Calculated properties

With SOGGA, we obtain for rhombohedral PrCuO3 (R-3c) a volume of 11.0 Å³/atom.
With DFT (r2SCAN), we obtain for tetragonal Ir8Ni (I4/mmm) (under an applied pressure of 15 GPa) a volume of 13.4 Å³/atom.
With DFT (r2SCAN), we obtain for orthorhombic PbWO3 (Cmmm) a volume of 12.9 Å³/atom.
With DFT (r2SCAN), we obtain for trigonal BaIrPtO6 (P312) (biaxial ε∥ = +1%, (0001) plane) a volume of 15.5 Å³/atom.
With DFT (PBEsol), we obtain for GdAgO2 (R-3m) a volume of 16.8 Å³/atom.
Calculations on cubic Mo3Sb7 (Im-3m) (ε_[001] = +2%, uniaxial) with PET-OMat-S (machine-learned potential) yield a volume of 22.7 Å³/atom.
With PET-MAD-S 1.6 (machine-learned potential), we obtain for Ba2Ag3Se2P2 (I4/mmm) a volume of 25.9 Å³/atom.
Calculations on orthorhombic TiNb6In (Amm2) with DFT (r2SCAN) yield a volume of 18.3 Å³/atom.
Calculations on tetragonal Y2AgCd (P4/mmm) (biaxial ε∥ = +3.6%, (001) plane) with DFT (PBEsol) yield a volume of 24.6 Å³/atom.
With DFT (PBEsol), we obtain for D023 MnPd3 (biaxial ε∥ = +2%, (100) plane) a volume of 14.5 Å³/atom. Measurements on unstrained MnPd3 (I4/mmm) find a volume of 14.83 Å³/atom (diffraction).
With DFT (r2SCAN), we obtain for tetragonal Zr2MnIr2RuAl2 (P-4m2) (remark: doubtful) a volume of 15.8 Å³/atom.
With HSE06+D3, we obtain for Hf2ZrSn2Se10 (P-3m1) (+2% biaxial strain in the (0001) plane) a volume of 26.9 Å³/atom.
Calculations on cubic perovskite BaMoO3 (Pm-3m) with DFT (r2SCAN) yield a volume of 13.2 Å³/atom.
Calculations on hexagonal FePb (P6/mmm) (moments aligned in the same direction) with DFT (PBEsol) yield a volume of 19.1 Å³/atom.
With rigid-ion Morse (force field), we obtain for CaIrO3-type MgGeO3 (biaxial ε∥ = +1%, (001) plane) a volume of 9.5 Å³/atom. In the lab, unstrained MgGeO3 (C2/c) shows a volume of 10.88 Å³/atom (293 K, diffraction).
Calculations on monoclinic Hg3Zn2CdS3Se3 (Cm) with hybrid DFT (HSE06) yield a volume of 25.5 Å³/atom.
Calculations on triclinic Be2SnGePAs3 (P1) (under an applied pressure of 1 GPa) with PET-OMAD-S (machine-learned potential) yield a volume of 19.8 Å³/atom.
Calculations on orthorhombic ScSi2 (Cmcm) with HSEsol yield a volume of 16.2 Å³/atom. In the lab, ScSi2 (P6/mmm) shows a volume of 15.02 Å³/atom (diffraction).
With EAM (force field), we obtain for monoclinic ordered W0.25Mo0.75 (P2/m) (ε_[001] = +1.5%, uniaxial) a volume of 15.8 Å³/atom.
With Stillinger-Weber (force field), we obtain for orthorhombic HgZn4S3Se2 (Imm2) (biaxial ε∥ = -1.2%, (100) plane) a volume of 21.8 Å³/atom.
With DFT (PBEsol), we obtain for rhombohedral ordered PbSe0.8Te0.2 (R3m) a volume of 31.6 Å³/atom.
Calculations on NbNiSi3 (Cmmm) (+0.8% uniaxial strain along [001]) with DFT (PBEsol) yield a volume of 14.2 Å³/atom.
Calculations on L21 TiFe2Ge with hybrid DFT (HSE06) yield a volume of 11.7 Å³/atom.
Calculations on rhombohedral CdBe4SSe4 (R3m) with PET-OMat-S (machine-learned potential) yield a volume of 18.9 Å³/atom.